Calculated properties

Task: estimate the PBEsol result for MnRu3Co [I4mm, no. 107] (in the MnFe3Co lattice).
Answer: density of states within about 0.2 eV of the Fermi energy 1.204 states/eV per atom, spin polarization around the Fermi energy 2.02 % and maximum local spin moment 2.084 Bohr magnetons

Task: estimate the r2SCAN result for CsNaMgPb [Ama2, no. 40] (uniaxial [001] strain of -1.5%).
Answer: theoretical E_gap 0.00 eV

In experiments on TaIrGe (F-43m), the band gap is 1.64 eV (cubic half-Heusler (LiAlSi-type), ceramic, 300 K, UV-vis diffuse reflectance).
Q: What does HSE06 give for half-Heusler TaIrGe?
A: The theoretical E_gap is 1.62 eV.

Q: What does HISS give for NbCoNi [Cmcm, no. 63] (remark: without LO-TO splitting)?
A: The highest phonon wavenumber at q = 0 (without LO–TO splitting) is 328 1/cm.